Sn (space group P63/mmc), (0001) surface, 3.8 Å film, hydrogen-capped / PBEsol / electron affinity 4.26 eV
corundum-type indium oxide, (0001) surface plane, d_slab = 7.3 Å / PBE / electron affinity 5.00 eV; vs measured: In2O3 (Ia-3): electron affinity 4.5 eV
ordered GeS1.4Se0.6, two-dimensional (2D) nanosheet / HSE03 (remark: doubtful) / electron affinity 5.57 eV
B4N3P (space group No. 156), (11-20) surface plane, d_slab = 4.0 Å / LDA / electron affinity 5.05 eV
WAsBr, sheet, under +2% of biaxial strain in its plane / HSE06 (remark: doubtful) / electron affinity 4.78 eV
Al2InP3 (space group No. 36), (100) surface plane, d_slab = 17.9 Å / r2SCAN / electron affinity 3.86 eV
wurtzite silicon carbide, (10-10) surface plane, 8.0 Å film with H-terminated surfaces / PBEsol / electron affinity 2.16 eV
BiSnSbTe4 (space group No. 160), two-dimensional (2D) nanosheet, 2 monolayers / RPBE (remark: doubtful) / electron affinity 3.99 eV
GaAlAsSb (space group R3m), (11-20) surface, 8.4 Å film / PBE / electron affinity 4.02 eV
RbTiPBr2 (space group P-6m2), (11-20) surface, 6.3 Å film / r2SCAN / electron affinity 3.19 eV
InSbSe3 (space group No. 160), two-dimensional (2D) nanosheet, 2 monolayers / PBE+D4 (remark: doubtful) / electron affinity 4.44 eV
Pb4SnSe4Te (space group R3m), (11-20) surface, 8.7 Å film / PBE / electron affinity 3.72 eV
TiPbCl6 (space group No. 146), two-dimensional (2D) nanosheet, number of layers: 1 / LDA (remark: doubtful) / electron affinity 5.70 eV
zincblende zinc sulfide (space group No. 216), (110) surface plane, d_slab = 7.7 Å / RPBE / electron affinity 3.52 eV; vs measured: electron affinity 3.8 eV ((110) face, photoemission ionisation energy minus band gap)
cuprous oxide (space group No. 224), (111) surface plane, d_slab = 4.9 Å / LDA / electron affinity 4.79 eV; vs measured: Cu2O (cuprite, Pn-3m): electron affinity 3.1 eV (300 K, approximate)
rock-salt CsCl (space group Fm-3m), (001) surface, 10.3 Å film / PBEsol+D3(BJ) / electron affinity 1.05 eV
Li2ClF (space group No. 123), (110) surface plane, d_slab = 7.1 Å / PBEsol / electron affinity 1.15 eV
ordered GeS0.5Se0.5 (space group No. 26), two-dimensional (2D) nanosheet, 3 monolayers / HSE06@PBE (remark: doubtful) / electron affinity 3.23 eV
scandium(III) sulfide (space group No. 12), (010) surface plane, d_slab = 5.5 Å / PBEsol / electron affinity 3.88 eV
Al4GeO8 (space group No. 12), (001) surface plane, d_slab = 22.7 Å / r2SCAN / electron affinity 4.05 eV
SnHfS2Se2 (space group No. 6), two-dimensional (2D) nanosheet, 2 monolayers / HSEsol (remark: doubtful) / electron affinity 6.25 eV
Ga3P2As (space group No. 156), (11-20) surface plane, d_slab = 5.8 Å / PBEsol+D3 / electron affinity 5.02 eV
InGa2Al2As5 (space group Imm2), (010) surface, 6.1 Å film / TPSS / electron affinity 4.88 eV
Bi2MnTe4 (space group No. 166), two-dimensional (2D) nanosheet, 2 monolayers / LDA (remark: not the ground state) / electron affinity 4.24 eV